DFT results

When AgPtCu₂ (space group P2/m, #10) (superlattice with a 3 + 3 repeat) is calculated with PET-OMat-S (machine-learned potential), the volume is 14.4 Å³/atom.
When BaHOCl (space group P6₃mc, #186) is calculated with DFT-PBEsol, the volume is 21.1 Å³/atom.
We ran PET-MAD-S 1.6 (machine-learned potential) on Pd2S (space group P63/mmc) and found that its energy of formation is -0.19 eV/atom.
When VRu₃ (space group Pm-3m, #221) is calculated with DFT-HSE06, the energy of formation is -0.10 eV/atom.
We ran MACE-MPA-0 (machine-learned potential) on SrCaVO₃ (space group P2/c, #13) (superlattice with a 2 + 2 repeat) (remark: not the ground state) and found that its shear modulus (Hill average) is 76.79 GPa, its Young's modulus (Hill average) is 189.3 GPa, its Poisson's ratio (Hill average) is 0.233, its longitudinal speed of sound in a polycrystal is 6.959 km/s, its transverse speed of sound in a polycrystal is 4.106 km/s and its elastic Debye temperature is 565.1 K.
When scheelite-type yttrium tantalate is calculated with DFT-PBEsol, the volume is 12.1 Å³/atom. Experimentally, YTaO4 (P2/c) has a volume of 12.22 Å³/atom (diffraction).
When MnTe (space group Fm-3m) is calculated with DFT-PBEsol (remark: not the ground state), the energy of formation is 0.06 eV/atom. Experiment gives MnTe (P63/mmc) a formation enthalpy of -111.3 kJ/mol (powder, 298 K, calorimetry).
When Nb₂Se₃ (space group P2₁/m, #11) is calculated with DFT-HSE06, the density of states within about 0.4 eV of the Fermi level is 0.322 states/eV per atom.
When Cs2Pb2AsP (space group R3m) (2 + 2 superlattice) is calculated with DFT-PBEsol, the calculated band gap is 0.58 eV.
We ran DFT-r2SCAN on ScSe (scandium monoselenide) (space group P6₃/mmc, #194) and found that its density of states within about 0.4 eV of the Fermi level is 0.508 states/eV per atom.
When A15 Mo3Al (space group Pm-3n) is calculated with DFT-PBEsol, the energy of formation is -0.24 eV/atom.
We ran DFT-HSE06 on zeta-Ta4C3 (space group R-3m) and found that its calculated band gap is 0.00 eV.
When BaSr₂CaIr₄ (space group Pm, #6) (superlattice with a 2 + 2 repeat) is calculated with DFT-PBEsol, the volume is 27.0 Å³/atom.
When HfRuGe (space group Pnma) is calculated with DFT-PBEsol, the density of states within about 0.4 eV of the Fermi level is 0.460 states/eV per atom.
When Mn₂FeGe (space group F-43m, #216) is calculated with MACE-MPA-0 (machine-learned potential), the Poisson's ratio (Hill average) is 0.282, the longitudinal speed of sound in a polycrystal is 5.264 km/s, the transverse speed of sound in a polycrystal is 2.903 km/s and the elastic Debye temperature is 422.6 K.
When Ta₂VMn (space group P4/mmm, #123) is calculated with SevenNet-0 (machine-learned potential), the elastic constant C44 is 34.46 GPa, the highest zone-centre vibration of the computed cell is 248.6 cm⁻¹, the Poisson's ratio (Hill average) is 0.402, the longitudinal speed of sound in a polycrystal is 4.621 km/s, the transverse speed of sound in a polycrystal is 1.871 km/s and the elastic Debye temperature is 256.5 K.